Computed values

r2SCAN+U, with HSE06's ε∞ run on ZnNiFe4O8 in F-43m finished: highest zone-centre vibrational frequency including the LO shift = 664 cm^-1, largest principal refractive index = 2.22
r2SCAN+rVV10 run on rock-salt PbSe in Fm-3m finished: shear elastic modulus = 31 GPa, Young's modulus = 77 GPa [lab value: shear modulus 25.9 GPa (clausthalite), Young's modulus 66.9 GPa (clausthalite)]
Meep, on r2SCAN run on Co2FeGa in Fm-3m, gap: HSE06, wavelength: 193, period: 100, width: 30, height: 150 finished: wire grid polarizer contrast ratio at 193 nm = 21.8 dB, WGP transmission T (λ = 193 nm) = 27 %
r²SCAN run on layered hexagonal MgMoN2 finished: κ_L along the highest-κ direction at 300 K (r2SCAN, BTE) = 67.26 W/mK
Boltzmann equation in the hybrid HSE06 run on Cu2GeTe2Se in Cmc21, temperature: 300 finished: average lattice thermal conductivity at 300 K from the Boltzmann transport equation (HSE06) = 4.29 W/mK, lattice contribution to the thermal conductivity at 300 K, minimized over direction (Boltzmann equation, HSE06 hybrid functional) = 4.10 W/mK, HSE06 Boltzmann-transport lattice thermal conductivity anisotropy (highest/lowest direction) at 300 K = 1.11, mean relative phonon linewidth at 300 K (BTE, HSE06) = 1.72 %, fractional contribution of the wave-like channel to κ_ph at T = 300 K (BTE, HSE06 force constants) = 2.31 %
PBEsol run on InNb3N4 in Pm-3m finished: theoretical density = 8.42 g/cc, formation energy with respect to competing phases = 471 meV per atom, DOS at the Fermi level = 0.60 per eV per atom
r²SCAN run on KSbB2O6 in Cc finished: bulk elastic modulus = 62 GPa
r²SCAN run on hexagonal PtPb, (10-10) facet finished: specific surface energy = 0.73 J m⁻²
r²SCAN run on La2IrO6 in P21/c finished: magnetization M = 0.00 μ_B/atom
r²SCAN run on Sr2Ag3In in Cm finished: theoretical density = 6.39 g/cc, formation energy with respect to competing phases = 30 meV per atom, cohesive energy of the solid = 2.78 eV per atom, DOS at the Fermi level = 0.63 per eV per atom
r²SCAN run on LaAu2Al3 in C2/m finished: minimum over directions of the r2SCAN phonon-limited resistivity ρ at 300 K = 15.49 μΩ-cm
r2SCAN+rVV10 run on InAl7As8 in F-43m finished: magnetization M = 0.00 μ_B/atom
a thermal average over PBEsol's bands (fitted to HSE06's, with spin-orbit coupling) run on Cs3Ag3P2 in R-3m finished: valence-band conductivity effective mass based on HSE06 bands = 1.459 m_e
r²SCAN run on Co3Pt5 in Cmmm finished: volume = 14.0 Å^3/atom
HSE06, on the structure from r2SCAN+rVV10 run on ZnAlON in Pmc21 finished: high-frequency dielectric constant (HSE06) = 3.96
HSE06 run on dolomite-type SrSn(BO3)2 in R-3 finished: magnetization M = 0.00 μ_B/atom
r2SCAN+U with independent particles and r2SCAN+U's gap run on wolframite-type NiMoO4 in P2/c finished: spread in the absorption edge across light polarizations = 0.14 eV, IPA optical dielectric constant = 6.77, linear absorption coefficient at a wavelength of 589 nm = 0.00 per μm, theoretical maximum solar cell efficiency for a film 30 nm thick = 5.0 %
r2SCAN+rVV10 run on Ca3Au2Bi in Pnma, (101) surface finished: specific surface energy = 0.76 J m⁻²
r²SCAN run on LuZn3GaO6 in R3m finished: phononic thermal conductivity κ_ph parallel to the crystallographic a axis at 300 K from the BTE at the r2SCAN level = 23.38 W/mK, κ_lat,b (300 K, BTE, r2SCAN) = 23.38 W/mK, c-axis phonon thermal conductivity κ_ph at T = 300 K (Boltzmann transport equation, r²SCAN meta-GGA) = 10.37 W/mK, Λ_50 at 300 K (phonon BTE, r2SCAN) = 108.0 nm, isotopically pure average lattice thermal conductivity at 300 K (r2SCAN, BTE) = 19.62 W/mK, proportion of heat-carrying phonon scattering due to four-phonon interactions in an r2SCAN BTE calculation at 300 K = 7.4 %
vdW-DF3-opt2 run on 1T-titanium disulfide in P-3m1 finished: volume = 18.6 Å^3/atom [lab value: volume 18.96 Å³/atom (diffraction)]
HSEsol run on ordered Ga0.5Al0.5Sb in I-42d finished: high-frequency dielectric constant ε_∞ = 11.55, frequency of the lowest Γ-point optical mode = 63 cm^-1, highest zone-centre vibrational frequency including the LO shift = 330 cm^-1
r2SCAN+rVV10 run on ternary skutterudite Ge3Ir2S3 finished: volume = 17.9 Å^3/atom
r2SCAN+D4 run on Sb4S3 in Pnma finished: shear elastic modulus = 6 GPa, Young's modulus = 15 GPa
Boltzmann equation in r2SCAN run on InAl2N3 in Cmc21 finished: relative coherence contribution to the lattice thermal conductivity at 300 K (BTE, r2SCAN) = 0.27 %, κ_L anisotropy (max/min) at 300 K from the r²SCAN phonon BTE = 1.07, r2SCAN BTE phonon thermal conductivity κ_ph in the direction of poorest heat conduction at 300 K = 61.09 W/mK, ⟨Γ/ω⟩ (phonon BTE, r2SCAN, 300 K) = 0.36 %, r2SCAN direction-averaged lattice thermal conductivity κ_L at 300 K = 63.68 W/mK
DD-r2SCANH with spin-orbit coupling run on zinc silicate phase III finished: lowest direct band-to-band transition energy minus band gap in DD-r2SCANH = 0.00 eV
r²SCAN run on MgNbAg in P4/nmm, (001) facet finished: specific surface energy = 0.79 J m⁻²
r2SCAN+rVV10 run on Al2GeS in I-42d finished: shear elastic modulus = 38 GPa, Young's modulus = 96 GPa
r²SCAN run on Hf3GaC2 in P63/mmc, (20-21) facet finished: specific surface energy = 2.21 J m⁻²
r2SCAN+U run on CuHgMn2O6 in P-1 (remark: without LO-TO splitting) finished: highest phonon wavenumber at q = 0 (without LO–TO splitting) = 684 cm^-1
r2SCAN+U run on V2O4F in Cc finished: calculated smallest direct band-gap energy E_g,dir = 1.40 eV
r²SCAN run on Fe2Al9 in P21/c, (101) facet finished: specific surface energy = 1.31 J m⁻²
r2SCAN+rVV10 run on La4Bi2Te in I-42d finished: bulk elastic modulus = 57 GPa